Computed values

Ti6PdAl in C2/m; r²SCAN; total magnetic moment per atom: 0.00 μB/atom
SrAg2PuCl8 in P-1; r²SCAN+U; total magnetic moment per atom: 0.00 μB/atom
GdMg in P4/mmm; r²SCAN; total magnetic moment per atom: 0.00 μB/atom; vs lab value: GdMg (Pm-3m): net moment = 2.5 μB/atom (roughly, the net moment of a canted state, at a low temperature, by magnetisation measurements)
Ba2Ir3O8 in C2/m; r²SCAN; total magnetic moment per atom: 0.00 μB/atom
NaLi2Np2O7 in I4/mmm; r²SCAN; total magnetic moment per atom: 0.00 μB/atom
K3NpO4 in P2/c; r²SCAN; total magnetic moment per atom: 0.25 μB/atom
MnPd3Zn12 in P4/mmm; r²SCAN; total magnetic moment per atom: 0.21 μB/atom
Ta4Cr2Al3C3 in C2/c; r²SCAN; total magnetic moment per atom: 0.00 μB/atom
TiRh2Au in P4/mmm; r²SCAN; total magnetic moment per atom: 0.12 μB/atom
Ca8Mg2Ga in C2/m; r²SCAN; total magnetic moment per atom: 0.04 μB/atom
Ce2HfVN5 in Cmc21; r²SCAN; total magnetic moment per atom: 0.20 μB/atom
Mg2MnAu8 in C2/m; r²SCAN; total magnetic moment per atom: 0.41 μB/atom